1. HfZrSn2S8 (space group Pm): PBE+D3(BJ) reciprocal of the direction-averaged inverse hole effective mass 0.594 m₀
2. Ag2MgGeS4 (space group Aem2): HSE06 hybrid DFT (remark: doubtful: it includes the strain energy of another functional's geometry) ΔE relative to the I$\bar{4}$ configuration 11.65 meV atom⁻¹
3. MoCrGe$_2$S$_2$ (space group P2/m, #10): r2SCAN meta-GGA (remark: not the ground state) net spin moment 0.25 μ_B/atom
4. Pb$_5$SnS$_3$Se$_3$ (space group Cm, #8): DFT-LDA average volume per atom 26.0 Å3/atom
5. HfSiO4 (space group Ima2), +1% uniaxial strain along [100]: DFT (PBE) average volume per atom 25.5 Å3/atom; vs experimental value: unstrained HfSiO4 (I41/amd): volume 10.73 Å³/atom (diffraction)
6. HfTiPt$_2$S$_8$ (space group C2/m, #12): DFT (PBE) (remark: doubtful: the gap is so narrow that the bands may be inverted) reciprocal of the direction-averaged inverse hole effective mass 0.498 m₀
7. Li$_2$ClF (space group P4/mmm, #123), [100] axis strained uniaxially by +3%: PBE+D3(BJ) elastic strain energy 2.915 meV atom⁻¹, uniaxial stress σ (positive in tension) 2.400 GPa
8. ScTe2Sb3Se (space group R3m), -1% biaxial strain in the (10-10) plane: DFT (PBE) computed band-gap energy 0.00 eV
9. PdS$_2$, two-dimensional (2D) nanosheet: DFT (PBEsol) computed direct gap E$_g$,dir 1.686 eV
10. Tl$_4$C$_3$ (space group R$\bar{3}$m, #166): DFT (PBEsol) D$_{calc}$ 10.72 g/cm3, mean nearest-neighbor separation 2.306 Å, lattice parameter a 3.824 Å, c-axis length 31.33 Å, average distance from the Tl site to its 4 nearest neighbors 2.449 Å
11. InAlO$_3$ (space group Pm$\bar{3}$m, #221), at a pressure of 6 GPa: r2SCAN meta-GGA average volume per atom 9.6 Å3/atom
12. rhombohedral Ba$_2$BiTaO$_6$: DFT (PBEsol) lattice parameter a 6.088 Å, c-axis length 14.65 Å, D$_{calc}$ 8.058 g/cm3, mean nearest-neighbor separation 2.174 Å, distance from barium to the furthest atom in its first coordination sphere 3.080 Å
13. ordered GeS$_{0.25}$Se$_{0.75}$ (space group Pm, #6): HSE06 hybrid DFT computed band-gap energy 1.35 eV; vs experimental value: GeS0.25Se0.75 (alloy, Pnma): band gap 1.27 eV (nanostructure, diffuse reflectance)
14. SnSb (space group P6$_3$/mmc, #194): DFT (PBE) formation energy 0.03 eV atom⁻¹
15. Cs (space group Im-3m), -3% biaxial strain in the (111) plane: PBE+SOC average DOS within approximately ±0.2 eV of the Fermi level 0.936 states/eV per atom, average electron speed at the Fermi level 6.574 10⁵ m/s, average in-plane normal stress (+ tensile, − compressive) -0.424 GPa
16. Cs$_2$TiWI$_6$ (space group P$\bar{3}$m1, #164): PET-MAD-S 1.6 (machine-learned potential) lowest zone-centre optic mode frequency (negative when imaginary) -199.0 cm⁻¹